MACE-MPA-0 (machine-learned potential) predicts that AgCo2Cu2Al5 (space group C2/m, #12) has a volume of 14.1 Å³ per atom. PET-OMat-S (machine-learned potential) predicts that VPdPt (space group Fmm2, #42) has a volume of 14.6 Å³ per atom. DFT-PBEsol predicts that MgPtSi (space group Pnma, #62) has a volume of 15.9 Å³ per atom. r2SCAN+SOC predicts that monoclinic W18O49 (+1.5% (001) biaxial strain) has a volume of 13.4 Å³ per atom. In the lab, unstrained W18O49 (P2/m) shows a volume of 13.13 Å³/atom (diffraction). DFT (r2SCAN) gives NbVPt14 (space group Imm2, #44) a volume of 15.3 Å³ per atom. hybrid DFT (HSE06) gives RbTe (space group P-62m) a volume of 48.5 Å³ per atom. DFT (LDA) predicts that Cd3Hg2Se4Te (space group Imm2, #44) has a volume of 28.7 Å³ per atom. DFT-PBEsol gives Zr6CrSb2 (space group P-62m, #189) (-0.5% axial strain in the [1-100] direction) a volume of 20.8 Å³ per atom. PET-MAD-S 1.6 (machine-learned potential) predicts that PtAu4Li4 (space group I4/mmm, #139) has a volume of 15.5 Å³ per atom. rev-vdW-DF2 predicts that ZrTiSnS6 (space group R3) (+2% biaxial strain in the (0001) plane) has a volume of 22.2 Å³ per atom. PBEsol+D4 predicts that Be2Zn5S7 (space group R3m, #160) (+3% (0001) biaxial strain) has a volume of 18.2 Å³ per atom. PET-MAD-S 1.6 (machine-learned potential) predicts that LaZn2GeC (space group Cmcm, #63) (+1.6% (001) biaxial strain) has a volume of 17.6 Å³ per atom.